Calculated properties

We ran rigid-ion Morse (force field) on Li2O [Fm-3m] (+1% uniaxial strain along [001]) and found that its volume per atom is 8.3 Å^3/atom. In the lab, unstrained Li2O (Fm-3m) shows a volume of 8.26 Å³/atom (diffraction). When ZrTiNb4Mo6 [C2/m] is calculated with r²SCAN+SOC, the volume per atom is 16.8 Å^3/atom. We ran DFT-PBEsol on Ni2Sn3 [P-3m1] (on the lattice of Ni2In3) and found that its c-axis resistivity scaling figure of merit (ρ<sub>0λ</sub>) is 9.295 10⁻¹⁶ Ω m². We ran r²SCAN+SOC on HfTi2Al4 [I4/mmm] and found that its enthalpy of formation is -0.44 eV per atom.